Computed values

Within HSE06+D3, rhombohedral P (space group R3̄m) (P = 2 GPa) is found to have a volume of 22.5 A^3/atom. Experiment gives P (Cmce) at ambient pressure a volume of 19.03 Å³/atom (293 K, diffraction).
Within PBEsol, orthorhombic ordered Sb₂Se₀.₅Te₂.₅ (space group Imm2) (P = 1.5 GPa) is found to have a volume of 28.9 A^3/atom.
Ti4FeAu (space group P4/mmm) was studied in r²SCAN, where its volume equals 15.5 A^3/atom.
Within LAK, cubic Co₇Fe (space group Fm3̄m) is found to have a volume of 11.7 A^3/atom.
Ni3Co2 (space group Cmmm) was studied in HSE06, where its volume equals 11.2 A^3/atom.
Sb4Te3 (space group R-3m) was studied in HSE06, where its volume equals 32.4 A^3/atom.
Within PET-OMAD-S+D3(BJ) (machine-learned potential), triclinic C₁₂H₁₈Cd₂Cl₄N₆S₂ (space group P1̄) is found to have a volume of 11.4 A^3/atom. Measurements on it find a volume of 12.17 Å³/atom (150 K, diffraction).
Ag2HgSnSe2Te2 (space group C2) was studied in HSE06, where its volume equals 31.0 A^3/atom.
Within CHGNet 0.3.0 (machine-learned potential), GdSn3 (space group P4/mmm) (-0.5% uniaxial strain along [110]) is found to have a volume of 26.3 A^3/atom. As measured, unstrained GdSn3 (Pm-3m) has a volume of 25.46 Å³/atom (diffraction).
anatase O₂Ti ((001) in-plane biaxial strain of -1%) was studied in r²SCAN, where its volume equals 11.4 A^3/atom. Measurements on unstrained O2Ti (I41/amd) find a volume of 11.37 Å³/atom (298 K, diffraction).
Within LDA, layered hexagonal MgMoN₂ (under uniaxial strain of +0.5% in the [112̄0] direction) is found to have a volume of 9.4 A^3/atom. Experimentally, unstrained MgMoN2 (P63/mmc) has a volume of 9.68 Å³/atom (298 K, diffraction).
Within LDA, monoclinic Cu₂S₄SnZn (space group C2) is found to have a volume of 19.2 A^3/atom. In the lab, Cu2S4SnZn (I-4) shows a volume of 20.02 Å³/atom (293 K, diffraction).